Calculated properties

1. Al6P3AsSb2 (space group #156), +1% [0001] uniaxial strain: PET-MAD-S 1.6 (machine-learned potential) orientation-averaged phonon thermal conductivity at 300 K 25.23 W/m·K, κph(300 K) perpendicular to the c axis 32.09 W/m·K, c-axis component of the lattice thermal conductivity tensor at 300 K 11.51 W/m·K, average lattice thermal conductivity of the isotopically pure crystal at 300 K 25.43 W/m·K
2. ordered AlAs0.5Sb0.5 (space group #31), P = 1.5 GPa: PET-OMAD-S (machine-learned potential) orientation-averaged phonon thermal conductivity at 300 K 21.24 W/m·K, average lattice thermal conductivity of the isotopically pure crystal at 300 K 21.49 W/m·K
3. wurtzite aluminum arsenide, P = 3 GPa: PET-OMat-S+D3(BJ) (machine-learned potential) orientation-averaged phonon thermal conductivity at 300 K 60.60 W/m·K, κph(300 K) perpendicular to the c axis 57.88 W/m·K, c-axis component of the lattice thermal conductivity tensor at 300 K 66.06 W/m·K, average lattice thermal conductivity of the isotopically pure crystal at 300 K 60.60 W/m·K [experiment: AlAs (F-43m) at ambient pressure: thermal conductivity 84 W/(m K) (bulk, approximate value), thermal conductivity 0.91 W/(cm K); AlAs (zincblende, F-43m) at ambient pressure: thermal conductivity 91 W/(m K) (298 K)]
4. Cd2SO (space group #115): DFT (PBEsol) (remark: doubtful: two programs disagree under PBEsol) orientation-averaged phonon thermal conductivity at 300 K 7.038 W/m·K, κph(300 K) perpendicular to the c axis 8.275 W/m·K, c-axis component of the lattice thermal conductivity tensor at 300 K 4.564 W/m·K, average lattice thermal conductivity of the isotopically pure crystal at 300 K 7.213 W/m·K
5. Mg2PbS3 (space group P-3m1), +2% biaxial strain in the (0001) plane: PET-OMAD-S (machine-learned potential) orientation-averaged phonon thermal conductivity at 300 K 1.901 W/m·K, κph(300 K) perpendicular to the c axis 2.033 W/m·K, c-axis component of the lattice thermal conductivity tensor at 300 K 1.636 W/m·K, average lattice thermal conductivity of the isotopically pure crystal at 300 K 1.911 W/m·K
6. YNiSb (space group #216): DFT (PBEsol) orientation-averaged phonon thermal conductivity at 300 K 9.446 W/m·K, average lattice thermal conductivity of the isotopically pure crystal at 300 K 9.699 W/m·K [experiment: thermal conductivity 2.3 W/(m K) (300 K, lattice part)]
7. ordered Sn0.5Ge2.5N4 (space group #216), (001) plane strained biaxially by -0.8%: PET-MAD-S 1.6 (machine-learned potential) orientation-averaged phonon thermal conductivity at 300 K 31.50 W/m·K, κph(300 K) perpendicular to the c axis 31.73 W/m·K, c-axis component of the lattice thermal conductivity tensor at 300 K 31.04 W/m·K, average lattice thermal conductivity of the isotopically pure crystal at 300 K 33.22 W/m·K
8. orthorhombic lithium magnesium nitride: r2SCAN meta-GGA orientation-averaged phonon thermal conductivity at 300 K 9.866 W/m·K, average lattice thermal conductivity of the isotopically pure crystal at 300 K 10.03 W/m·K
9. In2GaP2Sb (space group I-4m2), at 0.5 GPa: PET-OMat-S (machine-learned potential) orientation-averaged phonon thermal conductivity at 300 K 8.643 W/m·K, κph(300 K) perpendicular to the c axis 10.29 W/m·K, average lattice thermal conductivity of the isotopically pure crystal at 300 K 8.718 W/m·K
10. ordered Mg0.5Cd0.5O (space group #166), (0001) plane strained biaxially by +2.4%: PET-OMAD-S (machine-learned potential) orientation-averaged phonon thermal conductivity at 300 K 5.419 W/m·K, κph(300 K) perpendicular to the c axis 5.439 W/m·K, c-axis component of the lattice thermal conductivity tensor at 300 K 5.379 W/m·K, average lattice thermal conductivity of the isotopically pure crystal at 300 K 5.504 W/m·K
11. ordered ZnS0.5Se0.5 (space group #156), (0001) plane strained biaxially by +1%: r2SCAN meta-GGA orientation-averaged phonon thermal conductivity at 300 K 14.80 W/m·K, κph(300 K) perpendicular to the c axis 15.02 W/m·K, c-axis component of the lattice thermal conductivity tensor at 300 K 14.37 W/m·K, average lattice thermal conductivity of the isotopically pure crystal at 300 K 15.59 W/m·K
12. ordered In0.5Ga0.5As (space group #156): PET-MAD-S 1.6 (machine-learned potential) orientation-averaged phonon thermal conductivity at 300 K 14.38 W/m·K, κph(300 K) perpendicular to the c axis 15.67 W/m·K, c-axis component of the lattice thermal conductivity tensor at 300 K 11.82 W/m·K, average lattice thermal conductivity of the isotopically pure crystal at 300 K 14.49 W/m·K [experiment: In0.5Ga0.5As (alloy, F-43m): thermal conductivity 0.05 W/(cm K) (polycrystal, lattice part, minimum of the alloy series)]